With r²SCAN, we obtain for VSnAgO$_{5}$ (C2/c, No. 15) a volume of 13 Å³/atom.
With r²SCAN+rVV10, we obtain for C$_{8}$H$_{10}$I$_{2}$ (C2/c, No. 15) a volume of 12 Å³/atom. Experiment gives it a volume of 13.17 Å³/atom (293 K, diffraction).
Calculations on Ta6MoPt (I4/mmm) with r²SCAN yield a volume of 17 Å³/atom.
With r²SCAN, we obtain for Zn$_{10}$Co$_{2}$Y (Fmmm, No. 69) a volume of 15 Å³/atom.
With r²SCAN+rVV10, we obtain for C$_{14}$H$_{12}$FNO$_{2}$ (Pc, No. 7) a volume of 9 Å³/atom.
With r²SCAN, we obtain for IrNi$_{4}$Ca$_{2}$Ge$_{3}$ (P$\bar{4}$m2, No. 115) a volume of 16 Å³/atom.
With r²SCAN+rVV10, we obtain for ZnIn2Cl2F2 (C2/m) a volume of 21 Å³/atom.
Calculations on Hf4AuInN2 (P-6m2) with r²SCAN yield a volume of 16 Å³/atom.
With r²SCAN, we obtain for SrPtSi (P213) a volume of 23 Å³/atom.
Calculations on RuY$_{3}$ (Cmcm, No. 63) with r²SCAN yield a volume of 27 Å³/atom.
With r²SCAN, we obtain for Cu$_{2}$SrSiS$_{4}$ (I222, No. 23) a volume of 20 Å³/atom.
With r²SCAN, we obtain for PuRb$_{2}$F$_{6}$ (P$\bar{3}$m1, No. 164) a volume of 18 Å³/atom.
With r²SCAN, we obtain for Cr$_{4}$FeNiS$_{8}$ (F$\bar{4}$3m, No. 216) a volume of 17 Å³/atom.
Calculations on Au$_{5}$BaGe$_{2}$ (Immm, No. 71) with r²SCAN yield a volume of 21 Å³/atom.
With r²SCAN, we obtain for HfNbMo14 (Cmmm) a volume of 16 Å³/atom.
Calculations on CrK$_{2}$H$_{2}$F$_{8}$ (P2$_{1}$/c, No. 14) with r²SCAN+U yield a volume of 14 Å³/atom.
Calculations on Cu$_{4}$ScY (Immm, No. 71) with r²SCAN yield a volume of 17 Å³/atom.
Calculations on CuCoF5 (C2/c) with r²SCAN+U yield a volume of 12 Å³/atom.
With r²SCAN+rVV10, we obtain for CeLa$_{2}$K$_{3}$S$_{6}$ (C2/m, No. 12) a volume of 28 Å³/atom.
Calculations on Pd$_{4}$RhMg$_{5}$ (P4/mmm, No. 123) with r²SCAN yield a volume of 15 Å³/atom.
Calculations on Sn$_{2}$Sc$_{5}$Sb (I4/mcm, No. 140) with r²SCAN yield a volume of 23 Å³/atom.
With r²SCAN+U, we obtain for CoPdP2O7 (C2) a volume of 12 Å³/atom.
Calculations on C$_{7}$H$_{13}$N$_{13}$O$_{5}$ (P$\bar{1}$, No. 2) with r²SCAN+rVV10 yield a volume of 9 Å³/atom.
With r²SCAN, we obtain for MnPd9In2 (P4/mmm) a volume of 16 Å³/atom.